First-principles data

When Au2CdI4 (space group P-42m) is calculated with rSCAN (remark: doubtful: it includes the strain energy of another functional's geometry), the formation enthalpy is -0.39 eV per atom. Experiment gives AgAlS2 (P3m1) a volume of 18.14 Å³/atom (diffraction). We ran DFT (LDA) on AgAlS₂ (space group P4̄m2, tetragonal) and found that its volume is 20.1 A^3/atom. When IF3 (space group Cmc21) (at 2 GPa) is calculated with PET-MAD-S 1.6+D3(BJ) (machine-learned potential) (remark: doubtful: it relaxed to a cell whose proportions differ from the given one's by over 8%), the volume is 15.6 A^3/atom. We ran GW (G0W0 from LDA) on CsBe₄P₃ (space group P4/mmm, tetragonal) (+2% uniaxial strain along [100]) and found that its computed minimum direct band gap is 1.553 eV.